Simulation summary

Crystal & Space group & Case & Theory & Remark & Calculated band gap [eV] & lab value \\
\hline
W2MoO6 & - & sheet & PBE & - & 1.24 & - \\
lanthanum stannate pyrochlore & - & - & PBE0@PBE & - & 5.14 & band gap 4.5 eV (pyrochlore) \\
Nb3TaO8 & C222, no. 21 & - & LDA & - & 0.00 & - \\
Fe3Pt2Pd3Ni4 & P2/m, no. 10 & - & PW91 & - & 0.00 & - \\
Li2TaNbO6 & R-3, no. 148 & - & HSE06@PBE & - & 4.73 & - \\
Cs2SiF6 (cesium hexafluorosilicate) & Fm-3m, no. 225 & - & HSE06 & - & 9.43 & - \\
ilmenite-type MnSnO3 & R-3 & - & PBE & doubtful: the gap is so narrow that the bands may be crossed or inverted & 0.08 & - \\
P-gold(I) bromide & - & -4.5% uniaxial strain along [100] & GW (G₀W₀@PBE) & - & 2.45 & - \\
delafossite copper indium oxide & - & -3% uniaxial strain along [0001], other dimensions held & LDA & - & 0.45 & - \\
Ca6P3Br2Cl & P31m, no. 157 & - & LAK & - & 2.51 & - \\
CdCuO2 & P4/nmm, no. 129 & - & rev-vdW-DF2 & - & 0.00 & - \\
Na3CaBiSe4 & P-43m, no. 215 & - & PBEsol & - & 1.92 & - \\
Zn6SSe2Te3 & P3m1 & - & LDA & - & 0.22 & - \\
Nb2MoReSeS7 & - & sheet, -1.5% biaxial strain in its plane & GFN1-xTB (tight binding) & - & 0.00 & - \\
GeSiO4 & P21 & at 4 GPa & r2SCAN & - & 5.23 & - \\
LuGa3 & Pm-3m & - & PBE+D3(BJ) & - & 0.00 & band gap 0 eV (a metal, no gap) \\
BeCd3O4 & P3m1, no. 156 & - & HSE06@PBE & - & 1.44 & - \\
Sr4As3 & I-43d, no. 220 & - & PBE & - & 0.00 & - \\
Sr2SnO4 (strontium orthostannate) & I4/mmm, no. 139 & on the lattice of Sr2TiO4 & PBEsol & - & 3.73 & unstrained Sr2SnO4 (Cmce): optical gap 4.6 eV (roughly, at an unstated temperature, by optical absorption) \\
In2GaAlN4 & P3m1, no. 156 & +1.5% biaxial strain in the (11-20) plane, other dimensions held & PBE & - & 0.36 & - \\
Zr2GeSiO8 & P-4m2, no. 115 & +3% biaxial strain in the (100) plane & PBE0@PBE & - & 6.95 & - \\
WRuO4 & Cmmm, no. 65 & -2.4% biaxial strain in the (001) plane & PBEsol & - & 0.00 & - \\
calcite-type scandium borate & - & - & PBE0 & - & 6.97 & - \\
YCI & - & sheet, +0.75% uniaxial strain along a shortest lattice vector & PBEsol & - & 0.00 & - \\
Ba3TaHf2O9 & P4/mmm, no. 123 & - & PBE & - & 0.00 & - \\
TiNbRh4Al2 & Pmm2, no. 25 & - & PW91 & - & 0.00 & - \\
Th2Sn & I4/mcm & - & WC & - & 0.00 & - \\
SnSi3O8 & C2/m, no. 12 & +1% uniaxial strain along [010] & LDA & - & 2.94 & - \\
ScAlGa6O12 & P1 & +1.5% biaxial strain in the (001) plane & HSE06 & - & 4.09 & - \\
WMoO6 & Pm, no. 6 & -3% biaxial strain in the (001) plane & PBEsol & - & 0.90 & - \\
Si2CGe & P-6m2, no. 187 & - & r2SCAN+rVV10 & - & 0.00 & - \\
MgTe (magnesium telluride) & P6_3/mmc, no. 194 & at 8 GPa & GW (G₀W₀@PBE) & - & 1.71 & MgTe (phase not stated) at ambient pressure: band gap 3.49 eV \\